Calculated properties

In experiments on Al3B4O12Y (R32), the volume is 9.03 Å³/atom (diffraction). With r2SCAN+rVV10, we obtain for huntite-type Al3B4O12Y a volume of 8.9 Å³/atom.

Calculations on the (001) surface plane of AgGeInS4 in I-4 with r2SCAN+rVV10 yield a surface energy of 0.41 J/m2.

With r2SCAN+U, we obtain for the (10-14) surface plane of B2CeNiO6 in R-3 a surface energy of 0.79 J/m2.

With r2SCANh, we obtain for GaO6Sc3 in R-3 an electronic permittivity of 3.97, a lowest optical vibration at Γ of 151 cm⁻¹ and a highest vibration at Γ, with the longitudinal shift of 739 cm⁻¹.

With G0W0 with the Bethe-Salpeter equation (from r2SCAN), we obtain for AgCa2O6Ta in P21/m an energy of the lowest direct exciton by G0W0 and the Bethe-Salpeter equation of 1.69 eV and a theoretical binding energy of the exciton that the optical gap counts of 0.45 eV.

Calculations on Ge2O6Ti in C2/c with r2SCANh yield an electronic permittivity of 3.53, a lowest optical vibration at Γ of 65 cm⁻¹ and a highest vibration at Γ, with the longitudinal shift of 1018 cm⁻¹.

With r2SCAN+rVV10, we obtain for Ga2Ge2O7 in P21/c an energy of formation of -1.91 eV/atom.

With r2SCAN+rVV10, we obtain for AgPO4 in C2/c a net moment of 0.00 μB/atom.

With r2SCAN, we obtain for N7NaP4 in C2/c a lattice thermal conductivity in its best direction at 300 K by the Boltzmann equation in r2SCAN of 29.04 W/(m K).

Calculations on AsOsP in P2/m with Boltzmann equation in r2SCAN+rVV10 yield a share of the lattice thermal conductivity that is tunnelling between modes at 300 K by the Boltzmann equation in r2SCAN of 0.00 %, a ratio of the best direction's lattice thermal conductivity to the worst's at 300 K by the Boltzmann equation in r2SCAN of 1.34, a lattice thermal conductivity in its worst direction at 300 K by the Boltzmann equation in r2SCAN of 25.99 W/(m K), a mean width of the phonons, as a share of their frequency, at 300 K by the Boltzmann equation in r2SCAN of 0.50 % and a mean lattice thermal conductivity in r2SCAN with dispersion forces at 300 K of 30.61 W/(m K).

With AMSET without the carriers' screening of phonons (r2SCAN's bands fitted to HSE06's, with spin-orbit coupling), we obtain for Br6Cs2Sn in Fm-3m a share of polar phonons in the pure crystal's scattering of holes at 900 K of 97 %, a ratio of the best axis's peak power factor with holes at 900 K by AMSET to the worst axis's at that doping of 1.0, a peak power factor with holes at 900 K by AMSET along the best axis of 1.0 μW/(cm K²), a conductivity with 10¹⁹ holes per cm³ at 900 K by AMSET of 0.00 S/cm and a mobility with 10¹⁹ holes per cm³ at 900 K by AMSET of 0.0 cm²/(V s).

Calculations on Al2VO5 in Cmcm with r2SCAN yield a volume of 10.0 Å³/atom.

Calculations on the (113) surface of Hg4Te3S in P-4m2 with r2SCAN+rVV10 yield a surface energy of 0.28 J/m2.

With r2SCAN, we obtain for the (011) surface plane of Pd5Si in C2/m a surface energy of 1.53 J/m2.

With r2SCAN's bands fitted to HSE06's (with spin-orbit coupling), we obtain for Cu2GaBS4 in I-4 a band gap of the bands used, in HSE06 with spin-orbit coupling of 3.05 eV.

With r2SCAN, we obtain for Sr3WN3 in P63/m an energy of formation of -0.97 eV/atom.